Compound, Symmetry, Case, Theory, Remark, Result, expt.
BaAsF, "C2/m, no. 12", "(010) slab, d_slab = 6.7 Å", GGA-PBEsol, -, ionization potential (IP) 2.70 eV, -
ScAl2, P6/mmm, "(11-20) surface, 8.9 Å film", GGA-PBEsol, -, calculated bandgap energy 0.00 eV, "bulk ScAl2 (C15 (Cu2Mg type), Fd-3m): band gap 0 eV (a metal, no gap)"
Zr3Hf3C2N4, "P3m1, no. 156", "oxygen incorporated on the carbon sublattice (O_C) (next to 6 Zr), substitution level 1/6", r²SCAN, -, density of electronic states g(E) within roughly 0.4 eV on either side of the Fermi level 0.260 states/eV per atom, -
GaZr2, "P6_3/mmc, no. 194", -, PET-MAD-S 1.6 (machine-learned potential), -, enthalpy of formation -0.50 eV per atom, "GaZr2 (I4/mcm): formation enthalpy -160.2 kJ/mol (powder, high-temperature direct synthesis calorimetry)"
FeCo3Ga2, P4/mmm, "Mn substituting for Fe, 1 in 4", GGA-PBEsol, -, substitution energy E_sub 0.01 eV, -
AlAg2Pd2, "I4/mmm, no. 139", "(110) slab, d_slab = 6.1 Å", HSEsol, doubtful: it includes the strain energy of another functional's geometry, surface energy γ 1.35 J m⁻², -
Bi2GaZr6, "P-62m, no. 189", "neutral bismuth vacancy (V_Bi), 27-atom cell, μi = μi(pure element)", r²SCAN+SOC, doubtful: it includes the strain energy of another functional's geometry, E_form 3.97 eV, -
Hg2Zn2Se3Te, R3m, "S substituting for Te, 1 in 4", r²SCAN, -, unit-cell parameter a 4.207 Å; c 41.92 Å; ⟨d⟩ from the doped site to its 4 NNs 2.563 Å; relative change in mean atomic volume -2.205 %, -